CCa2Ni6Sn (space group No. 166) (+2.4% biaxial strain in the (0001) plane, other dimensions held) was studied in PBEsol, where its E_strain equals 12.73 meV/atom and its average of the two in-plane principal stresses (tension taken as positive) equals 5.400 GPa. Within PET-OMat-S (machine-learned potential), GeNi2V (space group No. 139) (remark: without LO-TO splitting) is found to have a top zone-centre optical mode of 282 cm⁻¹. Hf3Pt (space group No. 223) was studied in r2SCAN, where its bulk modulus B equals 156 GPa. Ag2CdS2Se2Si (space group No. 5) (+1.6% biaxial strain in the (001) plane) was studied in PBEsol, where its volume equals 23 Å³/atom. BaNi2Si (space group Pmmn) was studied in MACE-MPA-0 (machine-learned potential), where its volume equals 20 Å³/atom. Within DSH, KO2Sc (space group No. 194) (at 10 GPa) is found to have a calculated E_g of 7.2 eV. Within optPBE-vdW, ordered SnCd3Se3Te0.5S0.5 (space group No. 44) is found to have an average DOS within approximately ±0.4 eV of the Fermi level of 0.156 states/eV per atom. Mg2GaSbN4 (space group Pmn21) was studied in HSE06, where its calculated E_g equals 2.7 eV. Y2CBrCl (space group Cm) (R3m order) was studied in rev-vdW-DF2, where its E − E(P1 ordering) equals 0.925 meV/atom. Within r2SCAN, Ag2HgS2SiTe2 (space group No. 5) is found to have an electron band mass of 0.14 m₀. Within optPBE-vdW, CuAuInAlTe4 (space group I-4) (-0.8% biaxial strain in the (110) plane) is found to have an E_strain of 1.008 meV/atom and an average of the two in-plane principal stresses (tension taken as positive) of -0.618 GPa. Within LDA, rock salt LaS is found to have an average DOS within approximately ±0.2 eV of the Fermi level of 0.545 states/eV per atom, a Voigt–Reuss–Hill shear modulus of 44.62 GPa, a Young's modulus (Voigt–Reuss–Hill average) of 115.9 GPa, an elastic stiffness coefficient c11 of 236.3 GPa, an elastic stiffness coefficient c12 of 25.71 GPa and an elastic stiffness coefficient c44 of 22.92 GPa. BrCl3CsFr3 (space group No. 38) was studied in mBEEF, where its volume equals 47 Å³/atom. Within SCAN+rVV10, Se2V (space group No. 166) (on the lattice of SnSe2) is found to have a magnetic moment per atom of 0.4 μB/atom. C6H2F4O2 (space group No. 14) (at 1 GPa) was studied in rVV10 (remark: doubtful), where its m_h* (harmonic average over directions) equals 7.732 m₀. ordered BaMg2Zn0.5Cd0.5Au (space group No. 99) was studied in HSE06, where its volume equals 27 Å³/atom. FeIn4Mn4Ni4Ru3 (space group No. 215) was studied in HSE06, where its formation energy per atom equals -0.1 eV per atom. Within r2SCAN, AlCa2CoO6 (space group No. 12) (on the lattice of Ca2IrAlO6) is found to have a magnetic moment per atom of 0.2 μB/atom. Within PET-OMAD-S (machine-learned potential), SeTe (space group No. 225) is found to have a bulk modulus B of 58 GPa. Ir2Co3PtAl2 (space group Pmmm) (-0.5% biaxial strain in the (001) plane) was studied in HSE06, where its magnetic moment per atom equals 0.9 μB/atom. Within PBEsol, Be5Fe (space group F-43m) (-3% uniaxial strain along [001]) is found to have a magnetic moment per atom of 0.2 μB/atom. In experiments on unstrained BMo (I41/amd), the volume is 10.23 Å³/atom (diffraction). orthorhombic BMo (+1.6% uniaxial strain along [010]) was studied in r2SCAN, where its volume equals 10 Å³/atom. GeMnO2 (space group No. 36) was studied in MS0, where its largest single-site spin moment (m_max) equals 4.401 μ_B. Within PBEsol, FeGa5Ta (space group No. 123) (-0.75% biaxial strain in the (001) plane) (remark: doubtful: the k-mesh, or the interpolation on it, may be too coarse) is found to have an average DOS within approximately ±0.2 eV of the Fermi level of 0.493 states/eV per atom.